Computed values

Within PET-OMAD-S (machine-learned potential), Ag2CdSnSe4 (I-42m) is found to have a mean atomic volume of 27 Å³/atom.
Within SevenNet-0 (machine-learned potential), orthorhombic Pb3O4 (Pbam) is found to have a mean atomic volume of 18 Å³/atom. Experiment gives Pb3O4 (P42/mbc) a volume of 18.20 Å³/atom (293 K, diffraction).
Within HSE06, BaPb3Se4 (Cmmm) is found to have a mean atomic volume of 31 Å³/atom.
tetragonal Pd4PtAg4 (I4/mmm) was studied in AM05, where its mean atomic volume equals 15 Å³/atom.
rhombohedral MgHg2ZnS4 (R3m) was studied in PBEsol, where its mean atomic volume equals 23 Å³/atom.
tetragonal Al3P2As (P-4m2) (external pressure of 1 GPa) was studied in PET-OMat-S+D3(BJ) (machine-learned potential), where its mean atomic volume equals 21 Å³/atom.
Ba4SiGeO8 (Pmn21) (at 8 GPa) was studied in PBEsol, where its mean atomic volume equals 15 Å³/atom.
Within HSE06, tetragonal BaFeRhP2 (I-4m2) is found to have a mean atomic volume of 19 Å³/atom.
trigonal Cd3Zn3SeTe5 (P3m1) (external pressure of 0.5 GPa) was studied in PBEsol, where its mean atomic volume equals 30 Å³/atom.
Within SevenNet-l3i5 (machine-learned potential), rhombohedral K2InBiCl6 (R3) is found to have a mean atomic volume of 36 Å³/atom.
Within AM05, tetragonal AgAlTe2 (I-42d) (+1.6% (110) biaxial strain) is found to have a mean atomic volume of 31 Å³/atom. As measured, unstrained AgAlTe2 (I-42d) has a volume of 29.31 Å³/atom (diffraction).
B2 ScRu was studied in OFR2, where its mean atomic volume equals 16 Å³/atom. In the lab, it shows a volume of 16.43 Å³/atom (diffraction).
Within SCAN+rVV10, CaAsN (P21/m) is found to have a mean atomic volume of 18 Å³/atom.
4H-SiC (P63mc) (external pressure of 7.5 GPa) was studied in r2SCAN, where its mean atomic volume equals 10 Å³/atom. In experiments on SiC (51-layer polytype, R3m) at ambient pressure, the volume is 10.34 Å³/atom (diffraction).
Within SevenNet-0+D3(BJ) (machine-learned potential), tetragonal Y2SiMoO8 (I-4) is found to have a mean atomic volume of 12 Å³/atom.
tetragonal Ni5SnSb (P4/mmm) was studied in PBEsol, where its mean atomic volume equals 14 Å³/atom.
CsCl-type RuAl (+0.75% (110) biaxial strain) was studied in r2SCAN, where its mean atomic volume equals 13 Å³/atom. Experimentally, unstrained RuAl (Pm-3m) has a volume of 13.39 Å³/atom (diffraction).
orthorhombic ScAgTiS4 (Imma) was studied in PBEsol, where its mean atomic volume equals 20 Å³/atom.
Sn2Si7C (R3m) (+0.75% biaxial strain in the (0001) plane) was studied in PBEsol, where its mean atomic volume equals 21 Å³/atom.
rock-salt InAs (-4.5% axial strain in the [110] direction) was studied in optB88-vdW, where its mean atomic volume equals 24 Å³/atom. As measured, unstrained InAs (F-43m) has a volume of 27.79 Å³/atom (diffraction).
Within optPBE-vdW, Ca3Ag2 (P-3m1) is found to have a mean atomic volume of 30 Å³/atom.
orthorhombic HfTaNbC2 (Imm2) (+1% (001) biaxial strain) was studied in MACE-MPA-0 (machine-learned potential), where its mean atomic volume equals 14 Å³/atom.
Within MS0, cubic ordered Al0.25Ga0.75N (P-43m) is found to have a mean atomic volume of 11 Å³/atom.
Within PET-OMat-S+D3(BJ) (machine-learned potential), SO2 (P212121) (at 4 GPa) is found to have a mean atomic volume of 14 Å³/atom. When SO2 (Aea2) at ambient pressure is measured, the volume is 18.45 Å³/atom (143 K, diffraction).
hexagonal Zr2AgAuZn2 (P-6m2) (external pressure of 2.5 GPa) was studied in PBEsol, where its mean atomic volume equals 17 Å³/atom.
La5YAu4Hg2 (I4mm) was studied in HSE06, where its mean atomic volume equals 27 Å³/atom.
Within SevenNet-0 (machine-learned potential), ScGa3InN5 (Imm2) is found to have a mean atomic volume of 11 Å³/atom.
Within PBEsol, cubic Nb2MoRu (Fm-3m) is found to have a mean atomic volume of 16 Å³/atom.
orthorhombic SrPb4Se2S3 (Immm) was studied in MACE-MPA-0 (machine-learned potential), where its mean atomic volume equals 29 Å³/atom.
tetragonal BaPdGe3 (I4mm) (-3% axial strain in the [110] direction) was studied in r2SCAN, where its mean atomic volume equals 22 Å³/atom.
Hg3Ag (Cmmm) was studied in HISS, where its mean atomic volume equals 22 Å³/atom.
Within r2SCAN, trigonal ZnCd5Se6 (P31m) is found to have a mean atomic volume of 28 Å³/atom.